DFT results

## Mg2Ga in #12
GGA-PBEsol results
computed bandgap: 0.0 eV

## violet tungsten oxide in #10, +0.75% biaxial strain in the (001) plane
r²SCAN results
computed bandgap: 0.0 eV

## fluorite-type platinum dialuminide, +2% uniaxial strain along [111], other dimensions held
GGA-PBEsol results
computed bandgap: 0.0 eV
lab value: unstrained PtAl2 (Fm-3m): band gap 0 eV (a metal, no gap)

## Pt5Al in Cmmm
GGA-PBEsol results
computed bandgap: 0.0 eV

## RbKMoCl4Br2 in C2, -2.4% uniaxial strain along [001]
GGA-PBEsol results
computed bandgap: 0.0 eV

## Mg3GeZn3O7 in #160, on the lattice of Mg3CdZn3O7
r²SCAN results
computed bandgap: 0.8 eV

## zinc-blende MgSe in F-43m
HISS+SOC results
computed bandgap: 3.9 eV
lab value: band gap 4.0 eV (zincblende)

## C16H11N3 in #2, at 1 GPa
M08-SO results
computed bandgap: 4.7 eV

## dimanganese phosphide in #140
GGA-PBEsol results
computed bandgap: 0.0 eV
lab value: Mn2P (P-62m): band gap 0 eV (a metal, no gap)

## Y2OsPt3Si4 in #115, -2.4% biaxial strain in the (001) plane
HISS+SOC results
computed bandgap: 0.0 eV

## Ru3Co3Ni in #107
HSEsol results
computed bandgap: 0.0 eV

## Ba2ZnUO6 in #225
HSE results
computed bandgap: 3.6 eV

## MgHg2Zn2S5 in #20
HSE results
computed bandgap: 1.8 eV

## BaMn2As2O in #123, spins parallel
HSE results
computed bandgap: 0.0 eV

## chalcopyrite copper gallium telluride
LDA results
computed bandgap: 0.4 eV
lab value: band gap 1.23 eV (chalcopyrite)

## MnNiSn4 in #123
r²SCAN results
remark: not the ground state
computed bandgap: 0.0 eV

## 87R-silicon carbide, -0.75% uniaxial strain along [1-100]
HSE results
computed bandgap: 2.8 eV
lab value: unstrained SiC (α, P63mc): band gap 3.02 eV (indirect)

## Cs3KRb2Te6 in #44
HSE results
computed bandgap: 1.4 eV

## Au6In5Bi in #155
HSE12 results
computed bandgap: 0.0 eV

## Y4Pt3Ga in #25, -2% biaxial strain in the (001) plane
HSE results
computed bandgap: 0.0 eV

## Zn3InAlSe6 in #146, +3% biaxial strain in the (0001) plane, other dimensions held
MVS results
computed bandgap: 2.3 eV

## Ca3MgZn2N2Sb2 in Pm, on the lattice of Ca3MgZn2N2As2
LDA results
computed bandgap: 0.0 eV

## K2MgCl2I2 in I4/mmm, at 1.5 GPa
QSGW results
computed bandgap: 7.0 eV

## θ-Al2Cu in I4/mcm, -1.2% biaxial strain in the (100) plane
HSE results
computed bandgap: 0.0 eV
lab value: unstrained Al2Cu (Al2Cu type, I4/mcm): band gap 0 eV (a metal, no gap)